Experimentally, CdS (P63mc) has a band gap of 2.58 eV (at 1.3 K). B3LYP gives CdS (#164) a calculated largest spacing between adjacent energy levels near the Fermi level of 2.011 eV and a calculated ε(lowest unoccupied) − ε(highest occupied) of 2.011 eV.
PBEsol predicts that the (110) facet of ScNbSi4 (#22) (6.4 Å thick) has a surface energy γ of 2.22 J m⁻².